DFT results

## Ta2O5 (010) surface (#59), t_film = 13.0 Å
HSE06@PBE results
calculated smallest direct gap: 3.810 eV
experimental value: bulk Ta2O5 (Amm2): band gap = 4.0 eV (powder, diffuse reflectance)